Calculated properties

r²SCAN run on ThNi5P2 [Immm], (110) surface, no spin finished: γ_surf = 1.58 J/m2
AFQMC on the volume (with the RPA's size correction) run on monoclinic AgBr2Cl [Cm] finished: AFQMC equilibrium volume = 27.34 Å^3/atom, ΔV/V (AFQMC − DFT) = -1.7 %
PBEsol+DMFT at 600 K with a fixed double counting run on orthorhombic Fe5CoGa2 [Pbam] finished: relative DMFT spectral weight of the magnetic ions at the poorer gap edge (taken as 0 for no gap or a gap set by a wide band) = 0.00 %, mean persistent Fe moment (DMFT) = 1.85 μB
r²SCAN run on ZnTa2O6 [Imm2] finished: modulus of rigidity (G) = 80 GPa, modulus of elasticity in tension = 211 GPa
AFQMC on the volume (against r2SCAN) run on trigonal GaSiO3 [P-31m] finished: ΔV/V (AFQMC − DFT) = 0.0 %
r²SCAN run on Hf2Zr2O [P-3] finished: V/N = 18.6 Å^3/atom
r2SCAN+rVV10 run on tetragonal Sc4AsTe3 [I4/mmm] finished: formation enthalpy = -1.38 eV atom⁻¹
r²SCAN run on full-Heusler Co2VGa finished: formation enthalpy = -0.32 eV atom⁻¹; vs lab value: formation enthalpy = -113.6 kJ/mol, or -0.2943 eV/atom (powder, 298 K, high-temperature direct synthesis calorimetry)
r²SCAN run on Ti2SnO6 [C2/m] finished: ρ_calc = 4.99 g/cc, E_hull (compound itself excluded from the hull) = 77 meV atom⁻¹, cohesive energy Ec = 6.06 eV atom⁻¹
the RPA on formation and cohesion (on r2SCAN's orbitals) run on cubic Sc3Pd4Sn [Im-3m] finished: E_coh (RPA) = 4.51 eV atom⁻¹
r²SCAN run on rhombohedral CaTi(BO3)2 [R-3] finished: ρ_calc = 3.27 g/cc, E_hull (compound itself excluded from the hull) = 4 meV atom⁻¹, cohesive energy Ec = 6.64 eV atom⁻¹
r2SCAN+rVV10 run on trigonal barium hydrosulfide [P-3m1] finished: ρ_calc = 2.75 g/cc, E_hull (compound itself excluded from the hull) = 71 meV atom⁻¹, cohesive energy Ec = 3.67 eV atom⁻¹
r²SCAN run on monoclinic dicopper tin trisulfide finished: V/N = 20.0 Å^3/atom; vs lab value: volume = 20.11 Å³/atom (diffraction)
HSE run on tetragonal ordered ZnTe0.2Se0.8 [I-4m2] finished: net magnetic moment μ = 0.00 μB/atom
r²SCAN run on tetragonal Ni4Zn [I4/m] finished: formation enthalpy = -0.08 eV atom⁻¹
r²SCAN run on Ca3Al2O6 [I4/mmm], (102) surface finished: γ_surf = 1.28 J/m2
r²SCAN run on rhombohedral Cu3Ti3S8 [R-3m] finished: formation enthalpy = -1.08 eV atom⁻¹
r²SCAN run on gamma-titanium monohydride [P42/mmc] finished: reaction energy for H2 evolution = 1.68 eV per molecule, first-stage gravimetric H2 release capacity = 2.06 %
r²SCAN run on tetragonal YPt5Ga2 [I4/mmm] finished: ρ_calc = 15.65 g/cc, cohesive energy Ec = 5.65 eV atom⁻¹, N(EF) = 0.21 per eV per atom
r2SCAN+rVV10 run on trigonal Mg4O3(OH)2 [P-3m1] finished: net magnetic moment μ = 0.00 μB/atom
r²SCAN run on tetragonal Ti3Tl [I4/mmm] finished: ρ_calc = 7.85 g/cc, E_hull (compound itself excluded from the hull) = 13 meV atom⁻¹, cohesive energy Ec = 4.09 eV atom⁻¹, N(EF) = 0.56 per eV per atom
r²SCAN run on orthorhombic BaNi2Si2 [Cmcm] finished: V/N = 19.7 Å^3/atom; vs lab value: volume = 19.70 Å³/atom (diffraction)
r²SCAN run on monoclinic YAu3Ga2 [C2/m] finished: ρ_calc = 11.99 g/cc, E_hull (compound itself excluded from the hull) = 7 meV atom⁻¹, cohesive energy Ec = 3.92 eV atom⁻¹, N(EF) = 0.29 per eV per atom
RPBE run on SrZrSe3 [Pnma], compare: mixture finished: RPBE equilibrium volume = 27.58 Å^3/atom, formation energy computed using the RPBE functional = -1.538 eV atom⁻¹
r²SCAN run on (011)-oriented orthorhombic NH4CaCl3 surface [Pmc21] finished: γ_surf = 0.27 J/m2
r2SCANh run on monoclinic Ca2Fe7O11 [C2/m] finished: calculated energy gap = 1.06 eV
r2SCAN+rVV10 run on CuAlTeS [I212121] finished: net magnetic moment μ = 0.00 μB/atom
r²SCAN run on NbRhSn [F-43m] finished: relative energy of the ZrBeSi-type structure = 178 meV atom⁻¹
r²SCAN run on monoclinic SrCa5O6 [C2/m] finished: net magnetic moment μ = 0.00 μB/atom
r2SCAN+rVV10 run on orthorhombic Ga2GeO5 [Pnnm] finished: net magnetic moment μ = 0.00 μB/atom
r2SCAN+U run on Sr4Mn3O10 [Cmce] finished: formation enthalpy = -2.63 eV atom⁻¹
r2SCANh run on monoclinic YInS3 [P21/m] finished: formation enthalpy = -1.57 eV atom⁻¹